Computed values

Formula  Symmetry  System  Method  Remark  Result  observed
Na₄H₃F  P4/mmm, tetragonal  -  GGA-PBEsol  -  unit-cell parameter a 3.358 angstrom; c-axis length 9.494 angstrom; mass density 1.768 g/cc; mean nearest-neighbour (NN) spacing 2.353 angstrom; closest atom–atom distance 2.337 angstrom  -
Bi₂ZnTe₄  R3̄m, rhombohedral  nanosheet, 2 ML  rev-vdW-DF2  -  mean nearest-neighbour (NN) spacing 2.997 angstrom; z_max − z_min of the atomic positions 24.31 angstrom; mean spacing of neighbouring layers 13.52 angstrom  -
Zn₆S₃SeTe₂  Pmm2, orthorhombic  neutral lithium in an interstitial position, 24-atom host supercell, chemical potentials taken from the elemental phases  GGA-PBE  doubtful: it includes the strain energy of another functional's geometry  energy of formation 0.73 eV  -
AlCo(101̄1) surface  R3̄m, rhombohedral  slab thickness = 4.7 Å  MEAM (force field)  -  surface energy σ 1.33 J/m²  -
BiSbTe3  -  sheet  HSE  -  calculated energy band gap 1.18 eV  -
BiSbBr6  C2  sheet, 1 layer  HSE06+D3(BJ)  -  valence band maximum below the vacuum level 7.35 eV  -
ilmenite-type TiCoO₃  -  -  HSE  -  calculated highest occupied to lowest unoccupied eigenvalue gap 3.286 eV; largest on-site spin moment 2.600 μB  ordered moment 3.08 μB (ilmenite, for Co, 1.5 K, neutron powder diffraction)
ZrHf₂S₂Se₄  Cm, monoclinic  nitrogen substitutional on selenium (site 4 of 4), site fraction 1/12  r2SCAN+D3(BJ)  -  unit-cell parameter a 13.66 angstrom; lattice parameter b 3.693 angstrom; c-axis length 8.793 angstrom; average nearest-neighbor distance at the 3-coordinate dopant site 2.046 angstrom; change in average atomic volume -2.304 %  -
ScAl3O6  P-3m1  neutral Al-on-Sc antisite, 40-atom cell  B3LYP  -  calculated widest DOS gap near the Fermi level EF 5.723 eV; calculated highest occupied to lowest unoccupied eigenvalue gap 5.723 eV  -
In2NAs  P3m1  (11-20) surface, 5.8 Å film  GGA-PBEsol  -  mean nearest-neighbour (NN) spacing 2.237 angstrom; slab thickness between the outermost nuclei 4.847 angstrom; closest atom–atom distance 2.069 angstrom  -
delta-WN(112̄0) surface  -  slab thickness = 7.2 Å  PET-OMAD-S (machine-learned potential)  -  surface energy σ 1.93 J/m²  -
Co₃LiO₆  C2/m, monoclinic  neutral cobalt vacancy (site 2 of 2), 30-site supercell  GGA-PBEsol  -  total spin moment per cell 9 μB; largest on-site spin moment 0.798 μB  -
YSe  I4/mmm, tetragonal  neutral yttrium interstitial, 32-atom supercell at -2% equibiaxial strain parallel to (001), Y-rich growth conditions  DFT-LDA  doubtful: it includes the strain energy of another functional's geometry  energy of formation 5.93 eV  -
2H β-GaSe  -  nanosheet, 1-layer  PBE+D3(BJ)  -  electron affinity (EA) 3.80 eV  GaSe (phase not stated): electron affinity 3.35 eV
Mo₅Ti(100) surface  P2/m, monoclinic  slab thickness = 11.0 Å  WC  -  work function Φ 3.40 eV  -
ordered Hf₀.₅Zr₀.₅O₂  I4₁/a, tetragonal  neutral zirconium vacancy, 24-site supercell  revPBE  -  calculated widest DOS gap near the Fermi level EF 3.149 eV; calculated highest occupied to lowest unoccupied eigenvalue gap 3.149 eV  -
CaMnAsBi  I4̄m2, tetragonal  at a (001) biaxial strain of +3%, indices referred to the ordered structure's axes  GGA-PBE  -  unit-cell parameter a 4.465 angstrom; c-axis length 20.29 angstrom  -
Mo₂NbZrS₈  P3m1, trigonal  indium substitutional on molybdenum (site 2 of 2), site fraction 1/6  PBE+D3(BJ)  -  substitution energy E_sub 3.94 eV  -
Pt₃PdGe₄  Pm, monoclinic  -  DFT-LDA  -  E_form -0.52 eV atom⁻¹  -
SnTe  Immm  Al substituting for Sn, under -2% of biaxial strain in the (110) plane, 1 in 16  GGA-PBEsol  -  unit-cell parameter a 4.349 angstrom; lattice parameter b 4.479 angstrom; c-axis length 6.150 angstrom; average nearest-neighbor distance at the 6-coordinate dopant site 2.975 angstrom; change in average atomic volume -0.791 %  -
C49 TiSi2  Cmcm  (001) surface, 8.9 Å film  BLYP  -  work function Φ 3.97 eV  TiSi2 (Fddd): work function 3.95 eV
Cs2AgBiI5Br  I4mm  -  GGA-PBEsol  -  calculated energy band gap 0.68 eV  -
Ta₂O₅(010) surface  Pmmn, orthorhombic  slab thickness = 19.5 Å  revTPSS  doubtful: it includes the strain energy of another functional's geometry  surface energy σ 0.68 J/m²  -
In₃TeSeS  -  nanosheet  HSE06@PBE  doubtful  valence band maximum below the vacuum level 6.19 eV  -